DFT results

- PbSnSeTe (Pmm2): r2SCAN meta-GGA calculated VBM–CBM gap 0.00 eV
- BeZn3S4 (I-42m): r2SCAN+rVV10 calculated VBM–CBM gap 3.38 eV
- Pb4SnTe5 (No. 139), (100) face, 9.1 Å thick layer: HSEsol calculated VBM–CBM gap 1.05 eV; vs measured: Pb0.8Sn0.2Te (alloy, Fm-3m): band gap = 0.21 eV (300 K, p-type, near-surface region, from extrapolation of capacitance curve, electrolyte capacitance-voltage)
- SrInClBr2 (No. 11), (010) face, 14.1 Å thick layer: HSE12+SOC calculated VBM–CBM gap 4.28 eV
- SnPtTe2S2 (P-1): DFT-LDA calculated VBM–CBM gap 0.00 eV
- ordered Cu2CdSn0.5Si0.5SSe3 (No. 8): N12-SX calculated VBM–CBM gap 1.16 eV
- La2BiTe (I41/amd), (001) surface, 9.7 Å film: HISS calculated VBM–CBM gap 0.00 eV
- ordered Sn2.5Si0.5N4 (No. 166): GLLB-SC calculated VBM–CBM gap 1.63 eV
- VNi5, thin (110)-oriented layer, thickness ≈ 9 Å, indexed as {311} in the underlying cubic cell: r2SCAN meta-GGA calculated VBM–CBM gap 0.00 eV
- SbInSeTe2 (No. 160): PBE0@PBE calculated VBM–CBM gap 0.91 eV
- SrInP (No. 62), (100) face, 3.7 Å thick layer: HSE06 hybrid DFT calculated VBM–CBM gap 0.73 eV
- Fe2Co3, (0001) film, about 10 Å thick ({111} on the underlying cubic axes), with Ni for the outermost Fe: DFT (PBEsol) calculated VBM–CBM gap 0.00 eV
- Ni5PtAl2 (I4/mmm): HSE06 hybrid DFT calculated VBM–CBM gap 0.00 eV
- PdNiF6 (No. 148): HISS calculated VBM–CBM gap 4.56 eV
- RbScTe2 (No. 166): DFT-LDA calculated VBM–CBM gap 0.76 eV
- In2PSb (I-42d), (110) surface, 4.4 Å film: HSE06 hybrid DFT calculated VBM–CBM gap 2.08 eV
- ordered Hf0.25Zr0.5Ti0.25S2 (No. 6), isolated sheet, 2 ML: HISS calculated VBM–CBM gap 1.94 eV
- Mg3Y4Ru2 (No. 10): HSE06 hybrid DFT calculated VBM–CBM gap 0.00 eV
- Zr3Pt2PdZn3 (P-62m), (10-10) surface, 18.6 Å film: HSE06 hybrid DFT calculated VBM–CBM gap 0.00 eV
- Ni6TiSi2Ge2 (No. 38): vdW-DF-C09 calculated VBM–CBM gap 0.00 eV
- Cs2LiCrBr6 (No. 164), (11-20) face, 11.2 Å thick layer: vdW-DF2 calculated VBM–CBM gap 1.25 eV
- Sc2S2Te (Immm): r2SCAN+SOC calculated VBM–CBM gap 1.07 eV
- Mo2CrRuN4 (No. 156): DFT-LDA calculated VBM–CBM gap 0.00 eV
- Ti2MoFe (No. 123), (110) face, 8.5 Å thick layer: HSE06 hybrid DFT calculated VBM–CBM gap 0.00 eV
- HfFe2Ni3 (No. 44): DFT (PBEsol) calculated VBM–CBM gap 0.00 eV
- Hf5S7Se3 (Cm), sheet, 2 layers: HSE06+D3(BJ) calculated VBM–CBM gap 1.66 eV
- SiSbTe3 (No. 148), isolated sheet, 1L: HSE12s calculated VBM–CBM gap 1.53 eV; vs measured: bulk SiSbTe3 (R-3): band gap = 0.6 eV (powder, optical absorption edge)
- CsCaMnCl6 (No. 5), (100) face, 13.8 Å thick layer: r2SCAN meta-GGA calculated VBM–CBM gap 0.84 eV
- InPbClI2 (No. 63): N12-SX calculated VBM–CBM gap 2.87 eV
- Hf2Mo3Si4 (No. 14), (100) face, 12.5 Å thick layer: HSE06 hybrid DFT calculated VBM–CBM gap 0.00 eV
- TaRu5Si4 (No. 123): r2SCAN+rVV10+SOC calculated VBM–CBM gap 0.00 eV
- InAl2B2As5 (No. 160), (11-20) face, 5.7 Å thick layer: BEEF-vdW calculated VBM–CBM gap 0.23 eV